First-principles data

tetragonal ordered Si0.5Ge0.5 (I-4m2), +3% strain applied along the [110] axis / HSE06@PBE / calculated band gap: 0.84 eV; vs lab value: Si0.5Ge0.5 (alloy, amorphous): optical gap = 1.43 eV (film, hydrogenated a-Si,Ge:H, about 50 at.% Ge, magnetron sputtered, Tauc plot)
hexagonal WN2 (P-6m2), +1% strain applied along the [1-100] axis / optB88-vdW / energy relative to the unstrained cell: 1.496 meV/atom / uniaxial stress, positive in tension: 4.955 GPa
cubic WSi2 (Fm-3m) / PBEsol+SOC (remark: doubtful: it includes the strain energy of another functional's geometry) / energy relative to the P6222 structure: 832.8 meV/atom
monoclinic Al6P2As3Sb (Cm) / GGA-PBEsol / formation energy: -0.41 eV/atom
tetragonal SnAs2Te4 (I-4m2) / DFT-LDA / density of states within about 0.2 eV of the Fermi level: 0.604 states/eV per atom
hexagonal AgAlO2 (P6_3/mmc), +0.5% biaxial strain parallel to (0001) / GW (G0W0 from PBEsol) / calculated band gap: 2.75 eV; vs lab value: unstrained AgAlO2 (Pna21): band gap = 2.95 eV (powder)
trigonal ordered Cd0.75Zn0.25Te (P3m1) / PET-OMAD-S (machine-learned potential) (remark: without LO-TO splitting) / highest zone-center phonon frequency: 181 cm-1
tetragonal Mn6AuGaC2 (P4/mmm) / AM05 / density of states at the Fermi level: 0.620 states/eV per atom / spin polarisation near the Fermi level: -56.28 % / largest spin moment on one atom: 2.941 μB
tetragonal Pb2SnO4 (P4_2/mbc), at 2 gigapascals / GGA-PBE / change in volume: -3.778 %
tetragonal TaVO5 (I4mm) / GGA-PBEsol / formation energy: -2.36 eV/atom
CsGeI3 (R3m) / DFT-LDA (remark: doubtful) / volume: 38.0 Å³/atom; vs lab value: volume = 42.79 Å³/atom (293 K, diffraction)
beta-K2CO3 / mBJ (remark: doubtful) / mean electron effective mass: 2.44 m_e